DFT results

With r2SCAN, we obtain for Ga3PdNi2Sc3 (P-62m) an elastic constant (C11) of 196 GPa, an elastic constant (C12) of 82.6 GPa, an elastic constant (C13) of 102 GPa, an elastic constant (C33) of 132 GPa and an elastic constant (C44) of 60.5 GPa.
With r2SCAN, we obtain for Ca4GeBi (C2/c) a quadrupole coupling size (Bi) of 194 MHz and a highest NQR line (Bi) of 31.5 MHz.
With r2SCAN, we obtain for Ta2HfB4 (Immm) a mean Bader basin volume (Hf) of 11.0 Å³, a mean Bader basin volume (Ta) of 13.1 Å³ and a mean Bader basin volume (B) of 9.3 Å³.
Calculations on Cu4Sr3RbCl12 (R32) with r2SCAN+U+rVV10 yield a field gradient Vzz (Rb) of -0.20 ×10²¹ V/m², a field gradient's asymmetry (Rb) of 0.00, a quadrupole coupling size (Rb) of 0.655 MHz, a highest NQR line (Rb) of 0.327 MHz, a field gradient Vzz (Sr) of -1.64 ×10²¹ V/m² and a field gradient's asymmetry (Sr) of 0.86.
Calculations on AlNi2Ca (Pmmn) with r2SCAN yield a reflectance (450 nm) of 53 %, a reflectance (550 nm) of 53 %, a reflectance (633 nm) of 59 % and a reflectance (650 nm) of 60 %.
Calculations on Sr3Ti2MoO9 (C2/m) with r2SCAN+U yield an electron mass (along b) of 0.42 m_e and an electron mass (at 20° from [101]) of 0.45 m_e.
With HSE06, we obtain for GaMgF5 (Immm) a calculated band gap of 8.1 eV.
Calculations on tolbachite (copper dichloride) with r2SCAN+U+rVV10 yield a volume of 21 Å³ per atom. Measurements on CuCl2 (C2/m) find a volume of 21.92 Å³/atom (diffraction).
Calculations on Ba5GeSb2 (Pnma) with r2SCAN+rVV10 yield a formation energy of -1.1 eV per atom.
Calculations on Mg2CuSe3 (P6_3/mcm) with r2SCAN yield a mean Bader charge (Cu) of 0.47 e, a mean Bader charge (Mg) of 1.68 e and a mean Bader charge (Se) of -1.27 e.
With r2SCAN+rVV10, we obtain for VCs2PoSe2 (C2/m) a distance to the next valence band of its spin of 0.01 eV.
With r2SCAN+U, we obtain for V3O5F (P-1) a volume of 10 Å³ per atom.
With r2SCAN, we obtain for Na2CuAlAs2 (Ibam) an energy above hull of 0.0 meV/atom, a cohesive energy of 3.11 eV/atom and a density of 4.05 g/cm³.
Calculations on MnVBr4 (P2/m) with r2SCAN+U+rVV10 shifted to the HSE06 gap yield a refractive index at long wavelengths of 1.96, an electronic permittivity of 3.84, a refractive index at 589 nm of 2.00, a birefringence at long wavelengths of 0.059, a birefringence at 589 nm of 0.068 and a Abbe number of 30.
With r2SCAN+rVV10, we obtain for recoil-free γ-ray resonance absorption by iron-57 in lead(II) hexacyanoferrate(II) (Pb2Fe(CN)6) (P-3) an isomer shift against α-iron (Fe) of -0.24 mm/s, a quadrupole splitting (Fe) of -0.15 mm/s, a field gradient Vzz (Fe) of -0.89 ×10²¹ V/m² and a field gradient's asymmetry (Fe) of 0.00.
With r2SCAN, we obtain for Y2Pt4SnGe3 (P-4m2) a colour CIELAB (L*) of 74, a colour CIELAB (a*) of 5, a colour CIELAB (b*) of 7 and a colour CIELAB (C*) of 8.